{"formula": "Al3PdSr3Ge2", "sg": "P-62m", "xc": "DFT (LDA)", "volume [Å3/atom]": 22}
{"formula": "HgSiTe", "sg": "P3m1", "xc": "r2SCAN+rVV10", "volume [Å3/atom]": 25}
{"formula": "ScAsS2", "sg": "C2/c", "xc": "DFT (r2SCAN)", "volume [Å3/atom]": 22}
{"formula": "AuKSe2", "sg": "P4/mbm", "case": "ε_biax = -1% in the (100) plane", "xc": "DFT (PBEsol)", "volume [Å3/atom]": 27, "experimental value": "unstrained AuKSe2 (P4/mbm): volume 27.16 Å³/atom (diffraction)"}
{"formula": "Ga3CuSr2", "sg": "Pmm2", "xc": "DFT (r2SCAN)", "volume [Å3/atom]": 25}
{"formula": "Cu2CdSiSe2Te2", "sg": "Fmm2", "xc": "PET-MAD-S 1.6+D3(BJ) (machine-learned potential)", "volume [Å3/atom]": 25}
{"formula": "LaTiAs", "sg": "P4/nmm", "xc": "MS-PBEl", "volume [Å3/atom]": 23}
{"formula": "AlIrF6", "sg": "R-3", "xc": "mBEEF", "volume [Å3/atom]": 12}